First-principles data

Q: What does vdW-DF-cx give for PtNiSi₂ (Pmn2₁) (+3% [010] uniaxial strain, lateral dimensions fixed)?
A: The density of states within about 0.2 eV of the Fermi level is 0.293 states/eV per atom, the energy relative to the unstrained cell is 9.841 meV/atom and the uniaxial stress, positive in tension is 7.257 GPa.

Task: estimate the GGA-PBE result for GeSc₂SeTe₃ (Imm2) ((001)-plane biaxial strain: -3.6%).
Answer: volume 26.9 Å³/atom

Q: What does LDA give for MgGe₂Sn₃O₆ (P4mm) (remark: doubtful: it includes the strain energy of another functional's geometry)?
A: The energy of formation is -1.59 eV/atom.

Task: estimate the GGA-PBE result for InHF₂ (P4/mmm) ((001)-plane biaxial strain: +3%) (remark: without LO-TO splitting).
Answer: top optical phonon 1744 cm-1

Task: estimate the GGA-PBE result for MgHg₂SeTe₂ (P3m1) (applied [0001]–[112̄0] shear of +1.5%).
Answer: energy relative to the unstrained cell 0.270 meV/atom and shear stress 0.171 GPa

Task: estimate the revPBE result for baddeleyite-type TiO2 (P21/c) (-1.5% biaxial strain in the (010) plane).
Answer: volume 10.0 Å³/atom
As measured, unstrained TiO2 (P21/c) has a volume of 8.68 Å³/atom (diffraction).

Task: estimate the LDA result for GeSn₂N₄ (P2₁/m).
Answer: energy of formation -0.06 eV/atom

Task: estimate the PW91 result for Hf2GeSiO8 (I-4) (remark: doubtful: it includes the strain energy of another functional's geometry).
Answer: energy of formation -2.83 eV/atom

Q: What does GGA-PBEsol give for lithium metahafnate (Immm)?
A: The volume is 9.7 Å³/atom.

Task: estimate the BLYP result for NbVCo₃Cu₃ (P4̄m2).
Answer: calculated band gap 0.00 eV

Task: estimate the GGA-PBEsol result for TaNbS₅ (I4mm).
Answer: volume 33.6 Å³/atom

Task: estimate the r²SCAN result for CoFe (P6̄m2) ((0001)-plane biaxial strain: -1%).
Answer: density of states within about 0.2 eV of the Fermi level 0.957 states/eV per atom, mean Fermi velocity 3.334 10⁵ m/s, spin polarisation near the Fermi level -73.24 %, largest spin moment on one atom 2.781 μB, energy relative to the unstrained cell 3.464 meV/atom and mean in-plane stress, positive in tension -4.954 GPa
Experiment gives unstrained Fe0.5Co0.5 (B2, Pm-3m) an ordered moment of 3 μB (for Fe, ordered alloy, approximate value, polarised neutron diffraction).

Q: What does WC give for InAlO3 (Imma) (at 9 GPa)?
A: The calculated band gap is 2.25 eV.

Q: What does PBE+D3(BJ) give for VW2MoS8 (P3m1) (at 1 GPa)?
A: The volume is 16.8 Å³/atom.

Task: estimate the r²SCAN result for RbGeBr2I (P4/mmm).
Answer: calculated band gap 0.35 eV

Task: estimate the PBE+D3(BJ) result for W₃MoS₄Se₄ (P3m1) (-2.4% uniaxial strain parallel to [11̄00]).
Answer: volume 18.3 Å³/atom

Q: What does GGA-PBEsol give for rutile GeO2 (P42/mnm) (at 10 GPa)?
A: The lowest optical phonon at the zone centre (negative if imaginary) is 131.7 cm⁻¹, the mean electronic relative permittivity is 4.215, the long-wavelength refractive index (mean over directions) is 2.053 and the birefringence (extraordinary less ordinary index) is 0.075.
Experiment gives GeO2 (P42/mnm) at ambient pressure an electronic permittivity of 4.1 (in the basal plane). Experiment gives GeO2 (hexagonal, P3121) at ambient pressure a size of the birefringence of 0.04. Experiment gives GeO2 (tetragonal, rutile, P42/mnm) at ambient pressure a refractive index of 2.05.

Q: What does BLYP give for WMoSe₆ (P4/mmm) (remark: doubtful)?
A: The density of states within about 0.2 eV of the Fermi level is 0.721 states/eV per atom.

Task: estimate the GGA-PBE result for TaNiAl₂ (I4̄m2) (-1.5% uniaxial strain parallel to [001]).
Answer: mean transverse strain 0.489 %

Q: What does EAM (force field) give for Fe₃Co₂Cu₇ (P4̄m2) (external pressure of 8 GPa)?
A: The volume is 11.1 Å³/atom.

Q: What does r²SCAN give for Ba₂PbSnO₆ (I4/m) (external pressure of 6 GPa)?
A: The lattice constant a is 5.854 Å, the lattice constant c is 8.395 Å, the density is 8.040 g/cm³, the mean distance to the nearest neighbour is 2.196 Å and the mean distance from the Ba site to its 8 nearest neighbours is 2.842 Å.

Q: What does HSE06@PBE give for tungsten(IV) oxide (R3m)?
A: The calculated smallest direct gap is 2.236 eV.

Task: estimate the LAK result for Sr₂TiRuO₆ (I4/m) ((001) in-plane biaxial strain of +1.6%, no out-of-plane cell relaxation).
Answer: density of states within about 0.2 eV of the Fermi level 0.219 states/eV per atom, spin polarisation near the Fermi level -100 % and largest spin moment on one atom 1.492 μB

Task: estimate the PET-OMat-S (machine-learned potential) result for Ca₂AlNbS₆ (R3).
Answer: bulk modulus 44 GPa